ordered ZnS0.6Se0.4 (010) surface in Imm2, no. 44, 9.7 Å thick film / Stillinger-Weber (force field) / surface energy: 1.13 J m⁻²
La8P3NTe4 in R-3m, no. 166, neutral Te vacancy (V_Te) (site 2 of 2), relative to the pure elements, supercell of 32 atoms / HSE06 hybrid DFT (remark: doubtful: it includes the strain energy of another functional's geometry) / formation energy: 4.06 eV
FeCo3Ga2 (101) surface in P4/mmm, no. 123, 5.4 Å thick film / vdW-DF-cx / density of electronic states g(E) within roughly 0.2 eV on either side of the Fermi level: 0.850 states/eV per atom / near-EF spin polarization: -32.15 % / largest single-site spin moment (m_max): 2.777 Bohr magnetons
Ba3Zn4Ge2 in C2/m, neutral Ba vacancy (site 2 of 2), 27-atom cell / r2SCAN meta-GGA / average outward movement of the atoms coordinating the defect site: 0.058 Å / maximum host-atom displacement: 0.179 Å
WFeIr2 (100) surface in I4/mmm, no. 139, 7.7 Å thick film / PET-OMat-S (machine-learned potential) / surface energy: 3.01 J m⁻²
Mn3Co8Si5 in Pm-3m, no. 221, neutral Co-on-Si antisite defect (Co_Si) (site 1 of 3), relative to the pure elements, supercell of 32 atoms / PET-OMat-S (machine-learned potential) / formation energy: 0.96 eV
LiSrMgSiN3 in C2/m, no. 12 / PET-MAD-S 1.6 (machine-learned potential) / θD^el: 649.6 K
inverse Heusler Fe2CoAl (110) surface, 4.0 Å thick film / r2SCAN meta-GGA / magnetization M: 1.73 μB per atom
Ag7AuSn in Imm2 / HSE06 hybrid DFT / formation energy per atom: -0.03 eV/atom
BiSeI in P21/m, no. 11, ultrathin sheet, 2-layer / HSE12 / ionization potential (IP): 6.69 eV; vs measured: BiSeI (Pnma): ionisation energy 6.3 eV (approximate; BiOI contamination observed on sample surface)
ilmenite-type ZnSnO3 in R-3, Au substituting for Zn, 1 in 8 / HSE06 hybrid DFT (remark: doubtful) / theoretical largest spacing between adjacent energy levels near the Fermi level: 1.773 eV; vs measured: undoped ZnSnO3 (R-3): band gap 3.7 eV (powder, optical absorption)
ZrGe2O6 in C2/c, no. 15 / DD-RSH-CAM / theoretical largest spacing between adjacent energy levels near the Fermi level: 8.192 eV / theoretical HOMO-LUMO gap: 8.192 eV